DFT results

## Sn2SbAs3 (space group P-3m1)
r2SCAN+rVV10 results
intraband plasma frequency for a-axis polarisation: 8.29 eV
ω_p,b: 8.29 eV
Drude plasma frequency for E ∥ c: 8.32 eV
ħω_p (largest principal component): 8.32 eV

## tetragonal V3B7O12NI (space group I-4c2)
r2SCAN+U results
total magnetic moment per atom: 0.33 μB per atom

## orthorhombic perovskite SrSnO3 (space group Pnma)
hybrid DFT (HSE06) results
V/N: 13.2 Å3/atom
expt.: volume 13.13 Å³/atom (diffraction)

## Y2Au3Al5 (space group Ibam)
DFT (r2SCAN) results
bulk elastic modulus: 107 GPa

## tetragonal Ag2AuSb (space group I4/mmm)
DFT (r2SCAN) results
shear modulus of elasticity: 12 GPa
Young's modulus E: 35 GPa

## monoclinic PbMgSi2O6 (space group C2/c)
DFT (r2SCAN) results
V/N: 11.8 Å3/atom

## trigonal Na12Sr2Ca(CN2)9 (space group P-3m1)
r2SCAN, of the electrons alone, at long wavelengths results
linear birefringence: 0.066
refractive index n: 1.690

## trigonal Sc3MgZr4VTc15 (space group P3m1), spin-orbit: if heavy
linear response in r2SCAN results
r2SCAN electron-phonon coupling constant λ including any spin-orbit correction: 0.94